First-principles data

## orthorhombic LiInSSe in I212121, +1.5% uniaxial strain along [100]
HISS results
calculated band-gap energy: 3.32 eV

## orthorhombic SiO2 in Ibam, at 6 GPa
HSE06+D3 results
calculated band-gap energy: 7.01 eV
experiment: SiO2 (amorphous, fused silica) at ambient pressure: band gap = 8.7 eV

## tetragonal Hf2Au3Zn in P4mm
LDA results
calculated band-gap energy: 0.00 eV

## Zn2PbSiN4 in Pm
HSE06 results
calculated band-gap energy: 0.39 eV

## orthorhombic HfNb4Mo in Amm2
PBEsol results
calculated band-gap energy: 0.00 eV

## Cs2AlBr5 in P4/mmm
SCAN results
calculated band-gap energy: 3.13 eV

## tetragonal CsLiI2 in P4/nmm
HSE06 results
calculated band-gap energy: 4.45 eV

## Mg2TiO4 in Pbam
r2SCAN-L results
calculated band-gap energy: 2.67 eV

## monoclinic GaVO4 in P2/c
TPSSh results
calculated band-gap energy: 2.39 eV

## monoclinic SrPb5S6 in C2/m, at 1.5 GPa
HSE06 results
calculated band-gap energy: 1.47 eV

## tetragonal PtMn in P4/mmm, +1.5% biaxial strain in the (110) plane
TM results
calculated band-gap energy: 0.00 eV
experiment: unstrained PtMn (P4/mmm): band gap = 0 eV (metallic, no gap)

## Ti3AlB in Pm-3m
HSE12 results
calculated band-gap energy: 0.00 eV

## orthorhombic KH2SI in Pmma
DSH results
calculated band-gap energy: 6.78 eV

## tetragonal ZrIn3 in I4/mmm, -1.2% biaxial strain in the (001) plane
HSE06 results
calculated band-gap energy: 0.00 eV

## La3SnO in Pm-3m, -1.6% biaxial strain in the (001) plane
LDA results
calculated band-gap energy: 0.00 eV

## cubic La3AlO in Pm-3m, +2.25% shear strain between [110] and [001]
optB88-vdW results
calculated band-gap energy: 0.00 eV

## monoclinic Ag2CdSnSTe3 in Cm, -2% uniaxial strain along [010]
GW (G₀W₀@r2SCAN) results
calculated band-gap energy: 0.54 eV

## Cd3HgTe4 in R3m
HSE06 results
calculated band-gap energy: 0.91 eV
experiment: Cd0.75Hg0.25Te (alloy, F-43m): optical gap = 1.15 eV (film, electrodeposited as x = 0.72, annealed at 300 C with Hg loss, optical absorption)

## BiSb3S4Te2 in Cm
HSE06+D3(BJ) results
calculated band-gap energy: 0.94 eV

## half-Heusler ZnNiSb
PBEsol results
calculated band-gap energy: 0.00 eV

## cubic BaSiF6 in Fm-3m, +3% biaxial strain in the (001) plane
HISS results
calculated band-gap energy: 9.83 eV

## Ga3AlAs4 in R3m
HSE06 results
calculated band-gap energy: 1.59 eV
experiment: Ga0.75Al0.25As (alloy, F-43m): band gap = 1.81 eV (film, 300 K, direct, reflectivity)

## trigonal Zr4S2Se5Te in P3m1
rVV10 results
calculated band-gap energy: 0.00 eV

## monoclinic LiCu3O2 in P2
HSE12 results
calculated band-gap energy: 2.99 eV

## tetragonal Hg8SeTe7 in P-4m2
HSE06 results
calculated band-gap energy: 0.00 eV

## tetragonal MgBeSe2 in I-42d
r2SCANh results
calculated band-gap energy: 3.79 eV

## monoclinic NbOClBr2 in C2, -2.4% uniaxial strain along [100], other dimensions held
LDA results
calculated band-gap energy: 1.94 eV

## zinc-blende CdSe, -2% biaxial strain in the (110) plane
HSE06 results
calculated band-gap energy: 1.45 eV
experiment: unstrained CdSe (sphalerite, F-43m): band gap = 1.7 eV (300 K, direct)

## monoclinic In2TeS4 in C2/m, -0.75% biaxial strain in the (001) plane
RS-DDH results
calculated band-gap energy: 1.86 eV

## BeS in P42/mnm, +0.5% uniaxial strain along [001]
HSE06 results
calculated band-gap energy: 4.35 eV
experiment: unstrained BeS (F-43m): band gap = 5.5 eV

## Hg4CdSSe4 in Imm2
vdW-DF2 results
calculated band-gap energy: 0.00 eV

## tetragonal VTaMoRu in P4mm
HSE06 results
calculated band-gap energy: 0.00 eV